formula & space group & case & theory & result & measured \\
\hline
Cu3GaS4 & P3m1, trigonal & - & DFT-r2SCAN & volume per atom 17.8 Å³/atom & - \\
KBaBi & P63/mmc, hexagonal & (11-24)-oriented surface & r2SCAN+rVV10 & surface energy σ 0.48 J m-2 & - \\
alpha-ThSi2-type LaSi2 & I41/amd & - & DFT-r2SCAN & intermediate-to-maximum principal plasma frequency ratio 1; solar absorptance of a flat surface 40 %; visible light transmittance of a film 10 nm thick 28 %; plasmonic figure of merit −ε′/ε″ at 633 nm 0.19; power reflection coefficient at 633 nm 55 %; ΔR between polarizations at 633 nm 8 points & - \\
TlBiNiMnO6 & Pc, monoclinic & - & HSE06, on the structure from r2SCAN+U & electronic contribution to the relative permittivity at the HSE06 level 7.22 & - \\
Tl2SmCl5 & Pnma, orthorhombic & (210)-oriented surface & r2SCAN+rVV10 & surface energy σ 0.33 J m-2 & - \\
Ni3MoO6 & R3, rhombohedral & - & r2SCAN+U & net magnetic moment μ 0.00 μB per atom & - \\
ScW2B4 & Immm & gap: HSE06 & Meep, on PBEsol & best focus (BF) difference between two pitches on the photomask 6.7 nm; image contrast of the mask's dense lines 94.8 % & - \\
BaTcO3 & Pm-3m, cubic & - & DFT-r2SCAN & volume per atom 13.1 Å³/atom & - \\
ordered Mg0.75Zn0.25O & Cm, monoclinic & - & r2SCAN+rVV10 & ΔE_f -2.59 eV/atom & - \\
In2Sn2Sb3 & R-3m, rhombohedral & - & r2SCAN, from the Fermi surface & mean intraband plasma frequency at the r2SCAN level 5.87 eV & - \\
Nb3VO8 & P-4m2, tetragonal & - & DFT-r2SCAN & volume per atom 12.2 Å³/atom & - \\
Lu3TaNb2O12 & C2/c, monoclinic & - & r2SCAN with the gap of HSE06, with independent particles & largest principal refractive index in the long-wavelength limit 2.18; WDD single-effective-oscillator energy E_o 9.3 eV & - \\
InBO2 & P-6m2, hexagonal & - & r2SCAN+rVV10 & ρ_calc 4.49 g/cm³; ΔE vs. competing phases 172 meV per atom; cohesive energy of the solid 5.54 eV/atom & - \\
Ni2Ge3O8 & R-3m, rhombohedral & - & r2SCAN+U & ρ_calc 5.48 g/cm³; ΔE vs. competing phases 103 meV per atom & - \\
SrCd2As2 & P-3m1 & (0001) surface & r2SCAN+rVV10 & surface energy σ 0.66 J m-2 & - \\
CdZnSeS & P3m1 & - & r2SCAN+rVV10 & volume per atom 23.7 Å³/atom & - \\
D022 TaNi3 & I4/mmm & (110) surface, no spin & DFT-r2SCAN & work function φ 4.56 eV & - \\
Zn2PN3 & Cmc21 & - & DFT-r2SCAN & electronic contribution to the dielectric constant from r2SCAN 5.01 & - \\
C10H17 & P-1, triclinic & - & r2SCAN+rVV10 & computed E_g (direct) 2.72 eV & - \\
YTaIr2Sb2 & I-42d, tetragonal & - & DFT-r2SCAN & ΔE_f -0.88 eV/atom & - \\
Sc3S4 & C2/m, monoclinic & (001)-oriented surface & DFT-r2SCAN & surface energy σ 0.57 J m-2 & - \\
hexagonal antiperovskite Ba3SbN & - & - & r2SCAN+rVV10 & net magnetic moment μ 0.00 μB per atom & - \\
Ca4Tm9H4O8F15 & P21/m, monoclinic & - & DFT-r2SCAN & ΔE_f -3.76 eV/atom & - \\
Ac2HPO2 & Imm2, orthorhombic & - & r2SCAN+D4 & bulk modulus 66 GPa & - \\
NiAs-type MgSe & - & - & DFT-r2SCAN & bulk modulus 66 GPa & MgSe (Fm-3m): bulk modulus 62.8 GPa (powder, energy-dispersive X-ray diffraction under pressure) \\
alpha-PbO2-type GeO2 & Pbcn & temperature: 300, grain: 20 & DFT-r2SCAN & lattice thermal conductivity along the c axis at 300 K (BTE, r2SCAN) 31.23 W m⁻¹ K⁻¹ & GeO2 (P42/mnm): thermal conductivity 52.9 W/(m K) (film, 1100 nm, along c, 300 K, time-domain thermoreflectance) \\
RbCo4Te4 & C2/m & - & DFT-r2SCAN & net magnetic moment μ 0.00 μB per atom & - \\
HfTi4InGaC3 & R3m & - & DFT-r2SCAN & shear elastic modulus 119 GPa; Young's modulus (Y) 283 GPa & - \\
K2TlGaSn4 & Cc, monoclinic & - & DFT-r2SCAN & bulk modulus 33 GPa & - \\
KYMg4Se4S2 & P-3m1, trigonal & - & DFT-r2SCAN & net magnetic moment μ 0.00 μB per atom & - \\
BeAlRhSe4 & Imma, orthorhombic & - & DFT-r2SCAN & frequency increase Δω of the highest Raman mode on a linear contraction of 1% 25.1 cm^-1 & - \\
CuZn4O5 & I-4 & - & r2SCAN+U & ρ_calc 5.78 g/cm³; ΔE vs. competing phases 75 meV per atom & - \\